Calculated properties

Formula, Space group, System, measured, Theory, Calculated min. direct gap [eV]
AlGa2As3, Imm2, +0.8% isotropic strain within the (001) plane, -, mBJ, 1.750
HfZrS4, -, "sheet, +3% uniaxial strain in its plane, at right angles to a shortest lattice vector, other dimensions held", -, GLLB-SC, 2.505
Li2ZrF6, P-31m, +1% biaxial strain in the (0001) plane, -, GW (G0W0 from PBEsol), 11.14
Na2H2SbCl, Pm, under 3 GPa pressure, -, PBE, 0.923
GaInBi2O6, P-6m2, -, -, GW (G0W0 from PBE), 2.633
rutile GeO2, P42/mnm, +2.4% biaxial strain in the (001) plane, "unstrained GeO2 (rutile, P42/mnm): band gap 4.68 eV", PBE0, 3.646
GeSi3, Imm2, -, -, GW (G0W0 from PBE), 1.095
Pb3STe2, I4/mmm, "[001] axis strained by +2.4%, remaining dimensions unchanged", -, HSE06@PBE, 0.421
SnSi3O8, Fmm2, -, -, HSE06@PBE, 5.261
3C-SiC, F-43m, uniaxial strain ε = -1.5% along [001], "unstrained SiC (cubic, F-43m): smallest direct gap 6.0 eV (300 K)", GW (G0W0 from LDA), 5.644
Lu2NAs, P3m1, -, -, LDA, 0.941
TiGe, F-43m, -, -, rSCAN, 0.441
GaAl2As3, I-4m2, +3% isotropic strain within the (110) plane, -, PBEsol+D3, 1.016
TiZrHf2O8, Pmm2, -, -, GW (G0W0 from PBE), 3.982
HfTiO4, P-4m2, on the lattice of HfZrO4, -, HSE06, 3.745
La2O2Se, P-3m1, uniaxial strain ε = -1% along [0001], -, PBE, 2.687
Ge2As2STe4, R3m, -1% isotropic strain within the (0001) plane, -, SCAN, 0.562
Zn2MgO3, Cmc2_1, "Cmc21 chemical order, 33% hetero-pairs", "Zn2MgO3 (alloy, P63mc): band gap 3.99 eV (film, optical transmission)", PBE0@PBE, 3.831
AlGaSc3N5, Cm, -, -, PBE, 1.405
Mo2SSe2Te, P3m1, +1.5% isotropic strain within the (0001) plane, -, HSE06@PBE, 1.849
GeBiSbTe4, -, "2D slab, in-plane εxx = εyy = +1%", -, PBE, 0.507
BiSbS2I2, Pmn21, +1% uniaxial strain along [100], -, HSE06+D3(BJ), 2.350
TiZrPb2O6, Pmm2, +0.75% isotropic strain within the (010) plane, -, SCAN, 2.734
SnHfO4, Cmmm, uniaxial strain ε = -1% along [001], -, PBE0@PBE, 4.701